vdW-DF-cx predicts that tetragonal Au2ZnGeS4 [I-42m] (lattice fixed to that of Ag2ZnGeS4) has a calculated Eg of 0.0 eV.

PBEsol gives rhombohedral CsK2Cu3As2 [R-3m] (at 2 GPa) (remark: doubtful) a mean clamped-ion dielectric constant of 9.134 and a directionally averaged long-wavelength refractive index of 3.022.

PET-OMat-S (machine-learned potential) gives monoclinic ordered Cu2Sn0.5Ge0.5S3 [Cm] (biaxially strained by +2% in the (100) plane) an energy relative to the unstrained structure of 6.301 meV atom⁻¹ and a mean in-plane stress (negative in compression) of 2.532 GPa.

HSE06 gives HfNbPd4 [Pmmm] a calculated Eg of 0.0 eV.

r2SCAN gives monoclinic Sr2PbSnO6 [P21/c] a calculated Eg of 1.6 eV.

TM gives monoclinic MgWSe4 [P2/c] an electronic density of states near the Fermi level (within about 0.4 eV) of 0.260 states/eV per atom.

PET-OMAD-S (machine-learned potential) predicts that orthorhombic ordered Ba0.5Sr2.5SiO5 [Fmm2] ((001) plane strained biaxially by -3.6%, remaining dimensions unchanged) has an energy relative to the unstrained structure of 26.41 meV atom⁻¹ and a mean in-plane stress (negative in compression) of -9.012 GPa.

SevenNet-0 (machine-learned potential) predicts that trigonal HfTi2SnC4 [P3m1] has a mean atomic volume of 15 Å³/atom.

When In0.5Ga0.5N (alloy, wurtzite, P63mc) is measured, the band gap is 1.75 eV (film, 295 K, optical absorption). evGW@r²SCAN predicts that trigonal ordered In0.5Ga0.5N [P3m1] has a calculated Eg of 1.4 eV.

HSE06 predicts that cubic FeIr7 [Fm-3m] (remark: not the ground state) has an elastic stiffness c44 of 272.7 GPa, a highest spin moment of any atom of 3.740 Bohr magnetons, a Poisson's ratio (Hill) of 0.240, a longitudinal sound velocity vl (polycrystalline) of 5.626 km/s, a vt (polycrystal) of 3.291 km/s and a Debye temperature (elastic) of 451.6 K.

Experiment gives Mg2P2O7 (C2/m) a volume of 10.69 Å³/atom (diffraction). r2SCAN predicts that β-magnesium pyrophosphate [C2/m] has a mean atomic volume of 11 Å³/atom.

r2SCAN gives orthorhombic lanthanum tungsten nitride (LaWN3) [Pmc21] (lattice fixed to that of YWN3) (remark: without LO-TO splitting) a highest optical phonon frequency at Γ of 982 cm⁻¹.

Experimentally, Cd2ZnSe3 (alloy, P63mc) has a thermal conductivity of 2.449 W/(m K) (295 K, photopyroelectric diffusivity and effusivity). PET-OMat-S (machine-learned potential) gives orthorhombic Cd2ZnSe3 [Imm2] a lowest zone-centre optic mode frequency (negative when imaginary) of 43.78 cm⁻¹, a mean phonon thermal conductivity κph at a temperature of 300 K of 5.625 W/m·K and an average κL at 300 K (isotopically pure) of 5.728 W/m·K.

PBEsol predicts that monoclinic Gd2La2ON3 [Pm] has a lattice constant a of 6.164 Å, a b of 3.559 Å, a c lattice constant of 6.221 Å, a ρ_calc of 8.381 g/cc, a mean distance to the closest neighbouring atom of 2.488 Å and an interaxial angle β in the conventional cell of 109.2 deg.

HSEsol predicts that orthorhombic In4NAs3 [Amm2] has a lowest zone-centre optic mode frequency (negative when imaginary) of 38.22 cm⁻¹.

In the lab, GaSb0.75As0.25 (alloy, F-43m) shows a band gap of 0.68 eV (polycrystal, 300 K, optical). optPBE-vdW gives monoclinic ordered GaSb0.75As0.25 [Cm] a calculated Eg of 0.0 eV.